Computed values

Calculations on orthorhombic RuCo3NiSi10 in Imm2 (+3% (001) biaxial strain) with r²SCAN yield an electronic density of states near the Fermi level (within about 0.4 eV) of 0.346 states/eV per atom and an avg. in-plane stress (+ = tension) of 6.770 GPa.

Calculations on orthorhombic YScGaN3 in Imm2 with r²SCAN yield an effective mass of electrons of 0.39 m0.

With LDA, we obtain for orthorhombic HfTa2Nb2C5 in Imm2 (+3% biaxial (001) strain at constant perpendicular cell length) an electronic density of states near the Fermi level (within about 0.2 eV) of 0.321 states/eV per atom.

Calculations on a nanosheet of H3OF with rSCAN yield an EA of 1.41 eV.

With PET-MAD-S 1.6 (machine-learned potential), we obtain for trigonal Ge5Si3 in P3m1 (uniaxial strain ∥ [1-100]: +3.6%, transverse dimensions constant) a lowest zone-center optical phonon frequency (negative if imaginary) of 53.95 1/cm.

Calculations on tetragonal MnFeCo in I4mm with PBEsol yield a total magnetic moment per atom of 0.00 Bohr magnetons per atom.

With LDA, we obtain for trigonal Pb2CGe in P3m1 (under 8 GPa pressure) an electronic density of states near the Fermi level (within about 0.2 eV) of 0.329 states/eV per atom.

Calculations on monoclinic CaMgZn4As4 in P2/m ([100]–[010] shear strain: +1.5%) with PBEsol yield a lowest zone-center optical phonon frequency (negative if imaginary) of 59.59 1/cm.

In the lab, unstrained NaPO3 (P21/c) shows a volume of 13.12 Å³/atom (diffraction). With r²SCAN, we obtain for rhombohedral NaPO3 (sodium metaphosphate) in R-3c (-3% (0001) biaxial strain) a V/N of 12.8 Å³/atom.

With PBEsol, we obtain for orthorhombic Sn2ZrNbO6 in Pmm2 a ΔH_f of -2.26 eV/atom.

Calculations on tetragonal InGaAl2N4 in P-42m with GW (G0W0@PBE) yield a theoretical E_gap of 3.07 eV.

With LDA, we obtain for hexagonal WPtGe in P-62m (remark: doubtful: it includes the strain energy of another functional's geometry) a ΔH_f of 0.07 eV/atom.